Computed values

tetragonal RhNiCu2 in I-4m2
functional: r²SCAN
remark: without LO-TO splitting
highest-frequency Γ mode without LO–TO splitting: 262 cm^-1

(100) tetragonal Sc2Zn surface in I4/mmm, t_film = 6.5 Å
functional: PBEsol
vacuum work function: 3.27 eV

monoclinic Sc3SnO in C2/m
functional: WC
DOS within ~0.4 eV of EF: 0.861 states/eV per atom

BeB2C2 in Pmmn, neutral B-on-C antisite (site 1 of 3), 40-atom cell
functional: HSE06
calculated largest Eg near the Fermi energy: 0.251 eV
calculated electronic gap between occupied and empty levels: 0.000 eV

AlB3P2As2 in P3m1, (11-20) surface, 5.1 Å film
functional: PBEsol
vacuum work function: 5.32 eV

hexagonal MgGa in P-6m2
functional: r²SCAN
volume: 19.3 Å³/atom
lab value: MgGa (I41/a): volume 19.16 Å³/atom (diffraction)

monoclinic Au3Ag4Sn2 in C2/m, neutral V_Au (next to 6 Ag, 3 Au and 3 Sn), 36-atom host supercell
functional: r²SCAN
average outward movement of the atoms coordinating the defect site: -0.047 Å
maximum host-atom displacement: 0.107 Å

(11-20) trigonal Al4N2PAs surface in P3m1, t_film = 3.5 Å
functional: HLE17
EA: 3.67 eV

(001) monoclinic NiNbO4 surface in C2/m, t_film = 6.1 Å
functional: HSE06
total magnetic moment per atom: 0.17 Bohr magnetons per atom

tetragonal Cu2ZnSnS4 in I-42m
functional: HSE06
calculated largest Eg near the Fermi energy: 1.220 eV
calculated electronic gap between occupied and empty levels: 1.220 eV

tetragonal Ir2PtAl3 in P4/mmm
functional: r²SCAN-L
DOS within ~0.4 eV of EF: 0.212 states/eV per atom

cubic SrAuBi in F-43m
functional: PBEsol
volume: 29.3 Å³/atom
lab value: SrAuBi (P63/mmc): volume 28.80 Å³/atom (diffraction)